1. trigonal MnCo2 (space group P-3m1, trigonal), ε_[1-100] = -1%, uniaxial: DFT-PBEsol volume 10.0 Å³/atom
2. orthorhombic Mn3Fe2RuAs3 (space group Amm2, orthorhombic), ε_[100] = +0.8%, uniaxial: DFT-PBE volume 13.7 Å³/atom
3. α-MoSi2 (space group I4/mmm, tetragonal): PET-OMAD-S (machine-learned potential) volume 13.3 Å³/atom; vs lab value: volume 13.42 Å³/atom (diffraction)
4. tetragonal ordered Hg0.5Zn0.5Te (space group P-4m2, tetragonal), ε_[001] = -4.5%, uniaxial: DFT-PBEsol volume 30.9 Å³/atom
5. trigonal MoNb2N3 (space group P-3m1, trigonal): PET-OMat-S (machine-learned potential) volume 10.7 Å³/atom
6. rhombohedral ordered Mg0.625Zn0.375O (space group R3m, rhombohedral), +0.5% isotropic strain within the (0001) plane: DFT-PBE volume 10.0 Å³/atom
7. Sr5Ge3H (space group I4/mcm): DFT-PBE volume 29.2 Å³/atom
8. monoclinic Cd4Hg4S7Se (space group Pm, monoclinic): Stillinger-Weber (force field) volume 25.3 Å³/atom
9. orthorhombic RbNiSiO4 (space group Pna21, orthorhombic): PBE+U volume 16.3 Å³/atom
10. La3Ti2AlO9 (space group P4/mmm), +2% biaxial strain in the (100) plane: PET-MAD-S 1.6 (machine-learned potential) volume 12.0 Å³/atom
11. Al2B2N3Sb (space group Amm2): PET-MAD-S 1.6 (machine-learned potential) volume 15.0 Å³/atom
12. MgInAlO4 (space group R3m): MACE-MPA-0 (machine-learned potential) volume 11.5 Å³/atom